{"compound": "silica", "space_group": "C222₁", "method": "evGW0@r2SCAN", "calculated direct band gap [eV]": 9.343, "experimental value": "SiO2 (P42/mnm): optical gap 8.75 eV (single crystal, 290 K, optical absorption threshold)"}